DFT results

Q: What does PET-OMat-S+D3(BJ) (machine-learned potential) give for ordered SnS0.6Se1.4 [No. 8] (+1.6% (010) biaxial strain)?
A: The volume is 26 Å³ per atom.

Q: What does MACE-MPA-0 (machine-learned potential) give for AgLi3Nd2 [No. 166]?
A: The volume is 24 Å³ per atom.

Task: estimate the PET-OMat-S (machine-learned potential) result for Sc2O2Se [No. 139] (under 5 GPa pressure).
Answer: volume 14 Å³ per atom

Q: What does GFN1-xTB (tight binding) give for Ti4HfCN4 [R3m]?
A: The volume is 10 Å³ per atom.

Task: estimate the MACE-MPA-0 (machine-learned potential) result for PtFe [R-3m] (-3% biaxial strain in the (0001) plane) (remark: not the ground state).
Answer: volume 14 Å³ per atom
Measurements on unstrained PtFe (P4/mmm) find a volume of 13.80 Å³/atom (diffraction).

Task: estimate the PET-OMat-S (machine-learned potential) result for In2Au2SbAs2P [Pmm2].
Answer: volume 27 Å³ per atom

Q: What does PBEsol give for Sr2AsF [P4/mmm] (-2% biaxial strain in the (001) plane)?
A: The volume is 25 Å³ per atom.

Q: What does PBE+D3(BJ) give for ordered Zr0.5Ti0.5Cl4 [No. 3] (+1.5% (001) biaxial strain)?
A: The volume is 27 Å³ per atom.